| Compound | Symmetry | System | Functional | Cell volume per atom [Å3/atom] | expt. |
|---|---|---|---|---|---|
| CoCu | Amm2 | - | GGA-PBEsol | 10.9 | - |
| MoB3 | R-3m | +1.6% isotropic strain within the (0001) plane | SCAN+rVV10 | 9.3 | - |
| LiScI4 | P2/m | - | PET-OMAD-S+D3(BJ) (machine-learned potential) | 30.3 | - |
| zinc-blende AlAs | F-43m | -2% isotropic strain within the (111) plane | GGA-PBEsol | 22.3 | unstrained AlAs (F-43m): volume = 22.67 Å³/atom (diffraction) |
| PbSiGe6 | I-4 | +2% biaxial strain in the (001) plane | GGA-PBEsol | 24.8 | - |
| ordered Sn0.75Ge0.25O2 | P-4m2 | - | r²SCAN | 12.8 | - |
| Ba2IrCu | R3m | external pressure of 2 GPa | HSE | 32.7 | - |
| Ni3S | Cmcm | - | r²SCAN | 11.6 | - |
| zinc-blende InSb | F-43m | +1.2% uniaxial strain along [110] | LDA | 33.9 | unstrained InSb (F-43m): volume = 33.98 Å³/atom (diffraction) |
| RhAg4 | I4/m | under uniaxial strain of +2.4% in the [001] direction | r²SCAN | 16.6 | - |
| Bi2S3 | R-3c | - | HSE | 27.9 | Bi2S3 (Pnma): volume = 25.35 Å³/atom (diffraction) |
| FrCsPb2F6 | Fm-3m | - | HSE | 23.2 | - |
| CaPdAg4 | F-43m | -0.5% isotropic strain within the (111) plane | SevenNet-l3i5 (machine-learned potential) | 19.7 | - |
| Tl4Au4Se2TeS | Imm2 | - | r²SCAN+SOC | 29.8 | - |
| α-ZrSi | Pnma | - | PET-OMAD-S (machine-learned potential) | 17.3 | volume = 17.41 Å³/atom (diffraction) |
| Ti3S2Se4 | P-3m1 | - | rVV10 | 21.4 | - |
| YScCSe | P63mc | - | GGA-PBEsol | 17.7 | - |
| Ruddlesden-Popper Ba2ZrO4 | I4/mmm | external pressure of 6 GPa | rigid-ion Morse (force field) | 16.2 | Ba2ZrO4 (I4/mmm) at ambient pressure: volume = 17.16 Å³/atom (diffraction) |
| Cu3Te2 | P-3m1 | - | GGA-PBEsol | 18.8 | - |
| MgZn2SeTe2 | P3m1 | under uniaxial strain of +3.6% in the [0001] direction | GGA-PBEsol | 28.1 | - |
| Sr2SnPbSi | Pm | -1.2% isotropic strain within the (010) plane | HSE | 30.9 | - |
| BiGaTe3 | Cmc21 | - | HSE06+D3(BJ) | 32.5 | - |
| AgAuIn2 | Amm2 | - | GGA-PBEsol | 20.4 | - |
| LaCO3F | P-62m | - | r²SCAN | 12.5 | - |
| SrMgNH | R3m | - | TPSS | 15.3 | - |
| HfAg5 | P4/mmm | - | r²SCAN | 18.0 | - |
| Heusler Co2MnGa | - | - | r²SCAN | 11.4 | - |
| MgSbSe2I | C2/m | under uniaxial strain of -1.6% in the [100] direction | MACE-MPA-0 (machine-learned potential) | 28.6 | - |
| K2NiF4-type Rb2MgF4 | - | - | PBE0 | 16.5 | - |
| NaLaS2 | R-3m | - | r²SCAN | 25.6 | - |
| CsCaP | P4/nmm | +1% biaxial strain in the (001) plane | r²SCAN | 35.3 | - |
| ZrPt2Ga | P63/mmc | - | HSEsol | 16.8 | - |